Calculated properties

TaTi3Si4 (space group Pmmm), -2.4% biaxial strain in the (100) plane by MACE-MPA-0 (machine-learned potential) → atomic volume 14.6 Å³/atom
MgTaNbO$_{6}$ (magnesium tantalum niobium oxide) (space group P4$_{2}$nm) by DFT-PBEsol → computed smallest direct gap 2.552 eV
WMoS$_{2}$Se$_{2}$ (space group Pm), +3% biaxial strain in the (001) plane by PBE0@PBE → computed energy band gap 1.48 eV [experimental value: WMoS2Se2 (alloy, P63/mmc): optical gap = 1.74 eV (nanostructure, UV-Vis absorbance)]
HfZn2Ge (space group P4/mmm) by SevenNet-0 (machine-learned potential) → formation energy per atom -0.35 eV atom⁻¹